LiBiTe2 in #141 | PET-OMat-S (machine-learned potential) | formation energy -0.5 eV per atom
Ca2AsH in P4/mmm | MACE-MPA-0 (machine-learned potential) | volume 22 Å³ per atom
Al2SbAs in #29, superlattice, 2/2 stacking | PET-OMat-S (machine-learned potential) | shear modulus (Hill average) 32.42 GPa | Young's modulus (Hill average) 81.82 GPa | Poisson's ratio (Hill average) 0.262 | Vickers hardness (empirical estimate) 4.896 GPa | longitudinal speed of sound in a polycrystal 5.072 km/s | transverse speed of sound in a polycrystal 2.881 km/s
tin(IV) selenide (SnSe2), 2D sheet, two monolayers in the same orientation, selenium above selenium | LDA | binding energy of the two layers 0.086 J/m²
Cr2S2Se, sheet, two layers, turned 180°, S over Cr | LDA (VWN) | magnetic moment 0.8 μB per atom
germanium(IV) sulfide (GeS2) in #72 | PBE+D3(BJ) | volume 25 Å³ per atom; vs measured: GeS2 (I-42d): volume 22.88 Å³/atom (diffraction)
TaTiB4 in #191, superlattice, 2/2 stacking | PW91 (remark: doubtful) | density of states within about 0.4 eV of the Fermi level 0.216 states/eV per atom
In3GaAs2P2 in #6, superlattice, 2/2 stacking | PBEsol | mean distance from P to its 4 nearest neighbours 2.510 Å | mean distance from As to its 4 nearest neighbours 2.583 Å
RuCoZnSi in #216 | PBEsol | formation energy -0.4 eV per atom
AlInB2Sb4 in P-4m2, 1 + 1 superlattice | r2SCAN | volume 25 Å³ per atom
HgZnSeS in #160, superlattice, 4/4 stacking | Stillinger-Weber (force field) | volume 24 Å³ per atom
indium monosulfide (InS), 2D sheet, 180°-twisted bilayer, S-on-S stacking | PBE+D3(BJ) | binding energy of the two layers 0.180 J/m²